| Compound | Space group | Functional | Computed energy band gap [eV] | experiment |
|---|---|---|---|---|
| Ra2TiPoO6 | Imm2, orthorhombic | r²SCANh | 3.85 | - |
| BiCdO2Br | Cmcm, orthorhombic | r²SCANh | 2.96 | BiCdO2Br (alloy, I4/mmm): band gap = 2.76 eV (nanostructure, diffuse reflectance) |
| KCd4P3 | R-3m | HSE06 hybrid DFT | 0.62 | - |
| RbInTe2 | I4/mcm, tetragonal | HSE06 hybrid DFT | 1.84 | - |
| Cu2PO4 | C2/c, monoclinic | r2SCAN meta-GGA | 0.44 | - |
| HfZrTi4 | P3m1, trigonal | r2SCAN meta-GGA | 0.00 | - |
| LaMnCo4 | Cmmm, orthorhombic | DFT (PBE) | 0.00 | - |
| potassium triborate | Cc, monoclinic | DD-r²SCANH | 9.25 | - |